[r²SCAN+U] brownmillerite Fe₂Sr₂O₅ [Ima2]: theoretical least direct gap = 2.31 eV; vs lab value: Fe2Sr2O5 (Ima2): band gap 2.0 eV (film, optical transmission edge)
[HSE06] La₂Bi₂Th₅O₁₀ (lanthanum bismuth thorium oxide) [I4/mmm]: theoretical least direct gap = 1.04 eV, density = 9.64 g/cm³, energy above competing phases = 75 meV/atom
[HSE06] LaGaSnO₅ (lanthanum gallium tin oxide) [Pbam]: theoretical least direct gap = 4.57 eV
[r²SCAN+rVV10] Cu₂Be₃Te₄ (copper beryllium telluride) [Pm]: theoretical least direct gap = 0.68 eV
[HSE06] Y₂C₃N₆ [C2/m]: theoretical least direct gap = 3.80 eV, theoretical band gap with spin-orbit coupling = 3.61 eV, density = 3.53 g/cm³, energy above competing phases = 19 meV/atom
[HSE06] GeS [Cmcm]: theoretical least direct gap = 0.71 eV, theoretical band gap with spin-orbit coupling = 0.60 eV; vs lab value: GeS (Pnma): smallest direct gap 1.6 eV (single crystal, room-temperature absorption), band gap 1.6 eV
[HSE06] Li₂BaMo₂O₈ (lithium barium molybdenum oxide) [C2/c]: theoretical least direct gap = 5.93 eV, theoretical band gap with spin-orbit coupling = 5.87 eV
[HSE06] anti-La2O3-type Mg₃N₂: theoretical least direct gap = 2.83 eV, density = 2.94 g/cm³, energy above competing phases = 132 meV/atom; vs lab value: Mg3N2 (Ia-3): band gap 2.8 eV; Mg3N2 (cubic, Ia-3): density 2.71 g/cm³ (298 K)
[HSE06] Bi₂MgTe₄ (bismuth magnesium telluride) [R3̄m]: theoretical least direct gap = 1.21 eV
[HSE06] Li6C3Cl2 [Pbca]: theoretical least direct gap = 3.47 eV, density = 1.71 g/cm³, energy above competing phases = 34 meV/atom
[HSE06] alpha-GaLiGeO₄: theoretical least direct gap = 5.18 eV, theoretical band gap with spin-orbit coupling = 5.18 eV, density = 4.04 g/cm³, energy above competing phases = -41 meV/atom
[HSE06] Te₃Se [P3₁21]: theoretical least direct gap = 0.56 eV
[r²SCAN+U] KFePtO₄ (potassium iron platinum oxide) [Pnma]: theoretical least direct gap = 1.43 eV
[r²SCAN+U] Ti₂Sb₂O₇ [P2₁]: theoretical least direct gap = 2.75 eV
[HSE06] Cs2CuCdGaS4 [Ima2]: theoretical least direct gap = 2.97 eV
[HSE06] MgLiNaSiS₄ [Pc]: theoretical least direct gap = 4.70 eV
[HSE06] ScAc₄Y₅La₂O₁₈ [P2₁/c]: theoretical least direct gap = 6.13 eV
[HSE06] TaTiHf₂Pb₂BaKS₁₂ [P1]: theoretical least direct gap = 1.40 eV
[HSE06] Ba₂HgTe₃ (barium mercury telluride) [Pnma]: theoretical least direct gap = 1.53 eV
[HSE06] Al4GeO8 [C2/m]: theoretical least direct gap = 6.01 eV, theoretical band gap with spin-orbit coupling = 5.95 eV
[HSE06] CdGe₂Se [Pmn2₁]: theoretical least direct gap = 0.73 eV, density = 5.40 g/cm³, energy above competing phases = 121 meV/atom
[HSE06] GePo₇O₁₆ [C2/c]: theoretical least direct gap = 3.28 eV
[HSE06+D3] orthorhombic-I TiO₂: theoretical least direct gap = 3.90 eV, density = 4.95 g/cm³, energy above competing phases = 63 meV/atom; vs lab value: TiO2 (anatase, I41/amd): smallest direct gap 3.98 eV (experiment quoted from earlier work); TiO2 (phase not stated): density 4.25 g/cm³ (theoretical density)
[HSE06] Mg2Mn3Mo5N10 [R3m]: theoretical least direct gap = 2.11 eV